Simulation summary

SiO2 [I41/amd], +1.5% biaxial strain in the (100) plane by HSE06@PBE → computed direct band gap 8.492 eV [measured: unstrained SiO2 (P42/mnm): optical gap 8.75 eV (single crystal, 290 K, optical absorption threshold)]
aluminum chloride [C2/m, No. 12], uniaxial [010] strain of -0.5% by PBE0 → computed direct band gap 7.431 eV
Cs2AgYCl6 [Fm-3m, No. 225], uniaxial [001] strain of +1.5% by GGA-PBE → computed direct band gap 4.045 eV
8H-silicon carbide [P63mc, No. 186], uniaxial [1-100] strain of -0.5% by GFN1-xTB (tight binding) → computed direct band gap 2.835 eV [measured: unstrained SiC (3C, F-43m): smallest direct gap 6.0 eV (298 K)]
W3S4Se2, 2D sheet by HSE → computed direct band gap 2.253 eV
NbCoPb [F-43m, No. 216], under biaxial strain of +1.5% in the (110) plane by GW (G₀W₀@PBE) → computed direct band gap 1.539 eV
Ge5Si3 [P3m1, No. 156], under biaxial strain of +1% in the (0001) plane by HSE → computed direct band gap 0.780 eV
Al4TeSe2S [P3m1, No. 156], +1.5% [1-100]/[11-20] shear strain by HSE → computed direct band gap 2.064 eV
HgMgSeTe [R3m, No. 160], +2.25% [11-20]/[0001] shear strain by LDA → computed direct band gap 0.323 eV
SnCO4 [P21] by GGA-PBEsol → computed direct band gap 1.902 eV
RbH2PO3Te [Cm, No. 8], fixed KH2PO3Te cell by GGA-PBEsol → computed direct band gap 3.077 eV
Na2GeO3 [Cmc21], +1.5% biaxial strain in the (001) plane by vdW-DF-cx → computed direct band gap 3.463 eV
Bi3SbS6 [R-3m] by PBE0@PBE → computed direct band gap 1.380 eV
BeZnO2 [I-42d, No. 122] by PBE0@PBE → computed direct band gap 5.167 eV
vacancy-ordered double perovskite cesium hexachlorostannate by r2SCANh → computed direct band gap 3.965 eV [measured: band gap 3.9 eV (vacancy-ordered double perovskite)]
cubic strontium titanate, under 6 GPa pressure by PBEsol0 → computed direct band gap 4.365 eV [measured: SrTiO3 (perovskite, Pm-3m) at ambient pressure: smallest direct gap 3.75 eV (ellipsometry)]
lithium perrhenate [Fd-3m, No. 227] by r²SCAN → computed direct band gap 4.608 eV
YScAlN3 [P2/c, No. 13] by HSE → computed direct band gap 1.423 eV
W2Mo2SSe7 [P3m1, No. 156], under biaxial strain of -1.6% in the (0001) plane by GFN1-xTB (tight binding) → computed direct band gap 0.773 eV
InAl4P2As3 [R3m], +2% uniaxial strain along [0001] by GGA-PBEsol → computed direct band gap 0.935 eV
CdHgBr4, 2D sheet, fixed CdHgCl4 cell by HSE → computed direct band gap 3.270 eV
antifluorite lithium telluride by PBE+D2 → computed direct band gap 3.279 eV
bismuth tellurochloride [P63mc, No. 186], biaxially strained by +1.6% in the (0001) plane, cell otherwise fixed by PBE+D3 → computed direct band gap 1.192 eV [measured: BiTeCl (P63mc): band gap 0.77 eV (an absorption edge that doping may raise slightly, at 5 K, by infrared transmission, on thin flakes)]
KLiTa2O6 [R32], at 4 GPa by r²SCAN → computed direct band gap 3.160 eV
tungsten disulfide [P63/mmc, No. 194], uniaxial [11-20] strain of -1% by PBE+D3(BJ) → computed direct band gap 1.886 eV [measured: WS2 (P63/mmc): smallest direct gap 1.97 eV (roughly, as the A exciton's energy, at an unstated temperature, by spectroscopic ellipsometry, on exfoliated multilayer flakes)]
Sr2ZrTiO6 [Pmm2, No. 25] by HSE → computed direct band gap 4.383 eV
Sn4S5Se3 [Cm, No. 8], ordered, space group Cm, 50% unlike pairs by PBEsol0 → computed direct band gap 2.252 eV [measured: SnS1.25Se0.75 (alloy, P-3m1): optical gap 1.71 eV (300 K, piezoreflectance)]
Ca2OsH6 [Fm-3m, No. 225], under biaxial strain of +2% in the (110) plane by GW (G₀W₀@PBE) → computed direct band gap 4.171 eV
Li2TaNbS6 [R3, No. 146], under biaxial strain of +2% in the (0001) plane by HSE06@PBE → computed direct band gap 1.900 eV
W2S3Se [Pm] by HSE06@PBE → computed direct band gap 2.010 eV
LiInTe2 [R3m] by GGA-PBEsol (remark: doubtful: the gap is so narrow that the bands may be crossed or inverted) → computed direct band gap 0.019 eV [measured: LiInTe2 (chalcopyrite, I-42d): band gap 1.46 eV]
InGaBP3 [P3m1] by HSE → computed direct band gap 0.884 eV